First-principles data

Within rVV10, orthorhombic PdI2O6 (space group Pbca) is found to have a lattice parameter a of 5.788 Å, a b lattice parameter of 6.053 Å and a lattice constant c of 15.325 Å. As measured, it has a = 5.839, b = 6.037, c = 15.071 Å (293 K, diffraction, on the paper's own axes).